Calculated properties

Hf2CSi (Imm2) by SevenNet-0 (machine-learned potential) => lowest zone-centre optic mode frequency (negative when imaginary) 106.2 cm⁻¹
PtSn$_{4}$ (No. 68), (001) face, 9.8 Å thin film by DFT-r2SCAN => vacuum work function 4.48 eV; vs experiment: PtSn4 (orthorhombic PtSn4, Ccce): work function = 4.7 eV (film, (010) face, photoemission secondary electron cut-off)
TiNiGe (No. 62) by DFT (LDA) => cell volume per atom 13.1 A^3/atom
trigonal platinum dibismuthide (No. 157), lead on the bismuth site (site 1 of 3), 16.7% Pb doping by DFT-r2SCAN => a-axis length 6.611 Å, unit-cell parameter c 6.348 Å, average distance from the impurity site to the 3 nearest atoms 2.800 Å, change in average atomic volume -0.461 %